How well do first-principles methods describe orthorhombic Ca2Si (Pnma)?

### Formation energy
| source | value | notes |
|---|---|---|
| r²SCAN+rVV10 | -0.555 eV/atom | calculated |
| DFT-PBEsol | -0.491 eV/atom | calculated |
| vdW-DF-cx | -0.524 eV/atom | calculated |
| DFT-r2SCAN | -0.545 eV/atom | calculated |
| HSE06+D3 | -0.566 eV/atom | calculated |
| DFT-HSE06 | -0.482 eV/atom | calculated |
| LAK | -0.466 eV/atom | calculated |
| experiment | -168 kJ/mol, or -0.5804 eV/atom | formation enthalpy, powder, 298 K, Knudsen effusion mass spectrometry and microbalance |

### Band gap
| source | value | notes |
|---|---|---|
| DFT-r2SCAN | 0.54 eV | calculated |
| DFT-PBEsol | 0.15 eV | calculated |
| PBE0@PBE | 1.27 eV | calculated |
| GW (G0W0@r²SCAN) | 0.90 eV | calculated |
| r²SCAN+rVV10 | 0.48 eV | calculated |
| PW91 | 0.21 eV | calculated |
| DFT-PBE | 0.20 eV | calculated |
| DD-RSH-CAM | 0.67 eV | calculated |
| evGW0 | 0.91 eV | calculated |
| GW (G0W0@PBE) | 0.61 eV | calculated |
| DFT-HSE06 | 0.71 eV | calculated |
| G0W0@r²SCAN, by G0W0, as the ionisation rates use it | 0.90 eV | calculated |
| SCAN | 0.39 eV | calculated |
| vdW-DF-cx | 0.17 eV | calculated |
| experiment | 0.9 eV | 298 K |

### Density
| source | value | notes |
|---|---|---|
| DFT-HSE06 | 2.16 g/cm³ | calculated |
| HSE06+D3 | 2.31 g/cm³ | calculated |
| LAK | 2.19 g/cm³ | calculated |
| DFT-PBEsol | 2.25 g/cm³ | calculated |
| DFT-r2SCAN | 2.18 g/cm³ | calculated |
| vdW-DF-cx | 2.25 g/cm³ | calculated |
| r²SCAN+rVV10 | 2.2 g/cm³ | calculated |
| experiment | 2.12 g/cm³ | X-ray |
| experiment | 2.17 g/cm³ | PbCl2 type |